Na5GaO4 (Pbca): calculated and measured properties

Density. Calculations give 3.05 g/cm³ with r2SCAN. Measurements give 3.04 g/cm³ (orthorhombic).

Volume. Calculations give 13.54 Å³/atom with r2SCAN. Experiment gives 13.79 Å³/atom (diffraction).